When Al<sub>2</sub>MgSe<sub>4</sub> (space group P-42m, No. 111) is calculated with r2SCAN+rVV10, the atomic volume is 25 Å³/atom.
When Fe<sub>10</sub>Tm<sub>9</sub>Ge<sub>10</sub> (space group Immm, No. 71) is calculated with r2SCAN, the atomic volume is 17 Å³/atom. Measurements on Fe10Tm9Ge10 (Immm) find a volume of 17.19 Å³/atom (diffraction).
We ran r2SCAN+U on Fe<sub>23</sub>O<sub>25</sub> (space group P-1, No. 2) and found that its atomic volume is 10 Å³/atom.
We ran r2SCAN on Zn<sub>6</sub>Pt<sub>3</sub>Sr<sub>2</sub> (space group P-62m, No. 189) and found that its atomic volume is 20 Å³/atom.
We ran r2SCAN on NiHfBC (space group P4/nmm, No. 129) and found that its atomic volume is 10 Å³/atom.
When Fe<sub>2</sub>KCl<sub>6</sub> (space group P-1, No. 2) is calculated with r2SCAN+U+rVV10, the atomic volume is 26 Å³/atom.
We ran r2SCAN+rVV10 on C7H5BrCl2O2 (space group P-1) and found that its atomic volume is 12 Å³/atom.
We ran r2SCAN on GaZnTi<sub>2</sub> (space group Fm-3m, No. 225) and found that its atomic volume is 15 Å³/atom.
When monoclinic CuF<sub>2</sub> is calculated with r2SCAN, the atomic volume is 11 Å³/atom. When it is measured, the volume is 11.57 Å³/atom (diffraction).
We ran r2SCAN on GaFe<sub>3</sub>La<sub>3</sub> (space group Cmcm, No. 63) and found that its atomic volume is 23 Å³/atom.
We ran r2SCAN on Ni<sub>4</sub>Ba<sub>3</sub>As<sub>4</sub> (space group Pmmm, No. 47) and found that its atomic volume is 22 Å³/atom.
When GaRh<sub>2</sub>Zr<sub>2</sub> (space group Immm, No. 71) is calculated with r2SCAN, the atomic volume is 18 Å³/atom.